{"compound": "InLiTe2", "space_group": "P-3m1", "method": "DFT (PBEsol)", "lowest optical phonon at the zone centre (negative if imaginary) [cm⁻¹]": 86.03}
{"compound": "PbSiP2", "space_group": "I-42d", "system": "on the lattice of CdSiP2", "method": "DFT (PBEsol)", "density of states within about 0.2 eV of the Fermi level [states/eV per atom]": 0.302}
{"compound": "W3S8O", "space_group": "Cmmm", "system": "at 8 GPa", "method": "GFN1-xTB (tight binding)", "lowest optical phonon at the zone centre (negative if imaginary) [cm⁻¹]": -479.6}
{"compound": "W2MoTa", "space_group": "Fm-3m", "method": "r2SCAN meta-GGA", "remark": "doubtful: two programs disagree under PBEsol", "electron-phonon coupling constant λ": 0.238}
{"compound": "Bi2Ca3", "space_group": "R-3", "method": "PET-OMat-S (machine-learned potential)", "formation energy [eV/atom]": -0.84, "experiment": "Bi2Ca3 (phase not stated): formation enthalpy -528 kJ/mol, or -1.094 eV/atom"}
{"compound": "ZnFeY2C", "space_group": "P4/mmm", "system": "+2.4% strain applied along the [110] axis", "method": "PET-OMat-S (machine-learned potential)", "volume [Å³/atom]": 18.2}
{"compound": "MgRuSn", "space_group": "Pmmm", "method": "DFT (PBEsol)", "density of states within about 0.2 eV of the Fermi level [states/eV per atom]": 0.471, "mean Fermi velocity [10⁵ m/s]": 6.431, "shear modulus (Hill average) [GPa]": 54.72, "Young's modulus (Hill average) [GPa]": 139.1, "Poisson's ratio (Hill average)": 0.271, "longitudinal speed of sound in a polycrystal [km/s]": 5.097}
{"compound": "In3AlP2As2", "space_group": "Cm", "method": "HSE06 hybrid DFT", "volume [Å³/atom]": 25.5}
{"compound": "ordered Ga0.5Al0.5N", "space_group": "P3m1", "system": "at 12 gigapascals", "method": "GLLB-SC", "hole mass (harmonic mean over directions) [m_e]": 0.839}
{"compound": "wurtzite GaP", "space_group": "P63mc", "system": "at 0.5 GPa", "method": "r2SCAN meta-GGA", "volume [Å³/atom]": 20.1, "experiment": "GaP (F-43m) at ambient pressure: volume 20.24 Å³/atom (diffraction)"}
{"compound": "InBaLiSb2", "space_group": "I-4m2", "method": "PET-OMat-S (machine-learned potential)", "remark": "without LO-TO splitting", "highest zone-center phonon [cm-1]": 270}
{"compound": "InSe", "space_group": "C2/m", "system": "+1.5% isotropic strain within the (100) plane", "method": "DFT-LDA", "calculated band gap [eV]": 0.85, "experiment": "unstrained InSe (phase not stated): band gap 1.25 eV"}
{"compound": "NiRbAsF6", "space_group": "P3", "system": "constrained to the RbNiSbF6 lattice", "method": "DFT (PBEsol)", "remark": "without LO-TO splitting", "highest zone-center phonon [cm-1]": 483}
{"compound": "BiCoS", "space_group": "Pmn21", "system": "+1.5% isotropic strain within the (010) plane", "method": "DFT (PBEsol)", "lowest optical phonon at the zone centre (negative if imaginary) [cm⁻¹]": 82.32}
{"compound": "CuPt4", "space_group": "I4/m", "method": "HISS", "elastic constant C33 [GPa]": 315.4, "elastic constant C44 [GPa]": 117.2, "Poisson's ratio (Hill average)": 0.365, "longitudinal speed of sound in a polycrystal [km/s]": 4.204, "transverse speed of sound in a polycrystal [km/s]": 1.937, "elastic Debye temperature [K]": 266.5}
{"compound": "Al7Nb", "space_group": "P2/m", "method": "PBEsol+DMFT", "largest lasting moment of a d shell in the paramagnet [μB]": 0.143, "largest instantaneous moment of a d shell [μB]": 1.746, "mass enhancement of the quasiparticles": 1.047}
{"compound": "CsRbAgCl7", "space_group": "I-4m2", "method": "PET-MAD-S 1.6+D3(BJ) (machine-learned potential)", "shear modulus (Hill average) [GPa]": 6.88, "Young's modulus (Hill average) [GPa]": 18.07, "highest zone-centre vibration of the computed cell [cm⁻¹]": 379.7, "Poisson's ratio (Hill average)": 0.312}
{"compound": "AuSr2", "space_group": "Pnnm", "method": "HSE06 hybrid DFT", "bulk modulus [GPa]": 21}
{"compound": "CdGaCsBr6", "space_group": "P312", "method": "HSE06 hybrid DFT", "lowest optical phonon at the zone centre (negative if imaginary) [cm⁻¹]": 34.70}
{"compound": "HfCa6O8", "space_group": "Fm-3m", "method": "MACE-MPA-0 (machine-learned potential)", "highest zone-centre vibration of the computed cell [cm⁻¹]": 595.7}
{"compound": "CsRbCa2P2", "space_group": "P4mm", "method": "PBEsol on HSE06 bands with spin–orbit coupling", "electron mobility at 300 K (mean over directions) [cm²/(V s)]": 101.7, "electron mobility at 300 K (in the basal plane) [cm²/(V s)]": 105.4, "electron mobility at 300 K (along c) [cm²/(V s)]": 94.29}
{"compound": "K2MgTiTe4", "space_group": "I-42m", "method": "PET-OMAD-S (machine-learned potential)", "formation energy [eV/atom]": -0.84}
{"compound": "RhCu2Ru3Mo2", "space_group": "Amm2", "method": "DFT (PBEsol)", "remark": "without LO-TO splitting", "highest zone-center phonon [cm-1]": 256}
{"compound": "Ba2MnO2Cl2", "space_group": "I4/mmm", "method": "PBEsol+SOC", "remark": "not the ground state", "density of states within about 0.2 eV of the Fermi level [states/eV per atom]": 0.280, "largest spin moment on one atom [μB]": 4.171, "largest orbital moment on one atom, in size [μB]": 0.007}